First-principles data

| Crystal | Symmetry | System | Method | Remark | Result | experiment |
|---|---|---|---|---|---|---|
| cubic K2AgCoF6 (potassium silver cobalt fluoride) | Fm-3m | - | PBE | - | D(E) averaged from about 0.2 eV below to about 0.2 eV above EF 0.969 states/eV per atom; spin polarisation near the Fermi level -71.03 %; largest atomic spin magnetic moment 2.781 μB | - |
| ZrTi3O8 | P-4m2 | -3.6% biaxial strain in the (110) plane, other dimensions held | r2SCAN | - | calculated Eg 2.5 eV | - |
| gamma-TiCu | - | under 16 GPa pressure | PBEsol | - | cell volume per atom 13 Å³/atom | TiCu (P4/nmm) at ambient pressure: volume = 14.22 Å³/atom (diffraction) |
| IrPt2NiSi4 | Pm | +1% biaxial strain in the (010) plane | LAK | - | D(E) averaged from about 0.2 eV below to about 0.2 eV above EF 0.226 states/eV per atom | - |
| low cristobalite (SiO2) | - | biaxial ε∥ = +1.5%, (001) plane | PBEsol | without LO-TO splitting | highest-frequency Γ mode without LO–TO splitting 1192 cm-1 | unstrained SiO2 (P41212): highest zone-centre phonon = 1196 cm⁻¹ (powder, infrared spectroscopy) |
| trigonal S | P3121 | - | LDA | - | calculated Eg^dir 1.969 eV | - |
| Co3Ni2Ru | P-3m1 | - | SevenNet-l3i5 (machine-learned potential) | - | elastic constant C44 63.87 GPa; Poisson's ratio (Hill) 0.352; isotropic aggregate VP 5.968 km s⁻¹; transverse wave speed cT in a polycrystalline solid 2.849 km s⁻¹; θD from the mean sound velocity 423.2 K | - |
| B1 BaSe | - | - | PBEsol | - | cell volume per atom 36 Å³/atom | volume = 35.94 Å³/atom (diffraction) |
| Ge3Si3N8 | P-6 | +3.6% biaxial strain in the (0001) plane | PET-OMat-S (machine-learned potential) | - | cell volume per atom 12 Å³/atom | - |
| rhombohedral Pt-Co-Cu compound PtCoCu2 | R3m | - | optB88-vdW | - | total magnetic moment per atom 0.5 μB/atom | - |
| tetragonal ordered AlP0.5Sb0.5 | P-4m2 | - | LDA | - | heat of formation -0.3 eV per atom | - |
| K3P | P63/mmc | - | PET-MAD-S 1.6 (machine-learned potential) | - | cell volume per atom 35 Å³/atom | - |
| monoclinic ordered Hf0.5Zr0.5S2 | P2/m | biaxial ε∥ = -1%, (100) plane | SevenNet-0+D3(BJ) (machine-learned potential) | - | cell volume per atom 21 Å³/atom | - |
| trigonal TiS2 (titanium sulfide) | P-3m1 | - | PBE+D3(BJ) | - | D(E) averaged from about 0.2 eV below to about 0.2 eV above EF 0.176 states/eV per atom; mean Fermi velocity ⟨vF⟩ 3.339 10⁵ m/s; bulk resistivity × MFP, directional mean 65.72 10⁻¹⁶ Ω m²; basal-plane ρλ 65.40 10⁻¹⁶ Ω m²; ρ0 × λ (∥ c) 66.39 10⁻¹⁶ Ω m² | - |
| monoclinic HfTaS2Se2 | Pm | biaxial ε∥ = -1.5%, (100) plane | PBE+D3(BJ) | - | cell volume per atom 21 Å³/atom | - |
| cubic Li-Ni-Ga compound LiNiGa2 | Fm-3m | at the lattice parameters of LiPtGa2 | MACE-MPA-0 (machine-learned potential) | - | lowest optical phonon frequency at Γ (imaginary shown as negative) 111.1 cm-1 | - |
| hexagonal SbIn2Bi3 | P-6m2 | - | PET-OMAD-S (machine-learned potential) | - | lowest optical phonon frequency at Γ (imaginary shown as negative) 39.35 cm-1 | - |
| ZrTi3Si4 | P21/m | - | PET-MAD-S 1.6 (machine-learned potential) | without LO-TO splitting | highest-frequency Γ mode without LO–TO splitting 451 cm-1 | - |
| tetragonal Mn-Fe-Co compound Mn2FeCo | P4/mmm | - | PBEsol | - | mean Fermi velocity ⟨vF⟩ 2.180 10⁵ m/s; spin polarisation near the Fermi level 77.03 %; largest atomic spin magnetic moment 2.199 μB | - |
| monoclinic Ti4Ta3VC8 (titanium tantalum vanadium carbide) | C2/m | -2.4% uniaxial strain parallel to [001] | r2SCAN | - | cell volume per atom 10 Å³/atom | - |
| trigonal Ga2AlN3 (gallium aluminum nitride) | P3m1 | P3m1 configuration, 17% heteroatomic pairs | PBEsol | - | cell volume per atom 11 Å³/atom | - |
| trigonal BiInGa2O6 (bismuth indium gallium oxide) | P-3m1 | - | SevenNet-0+D3(BJ) (machine-learned potential) | - | lowest optical phonon frequency at Γ (imaginary shown as negative) 62.01 cm-1 | - |
| Li2TaSe2 | P-4m2 | - | WC | - | D(E) averaged from about 0.2 eV below to about 0.2 eV above EF 0.813 states/eV per atom | - |
| trigonal ordered Sn0.25Si0.75 | P3m1 | under 3 GPa pressure | PBEsol | - | lowest optical phonon frequency at Γ (imaginary shown as negative) 54.92 cm-1 | - |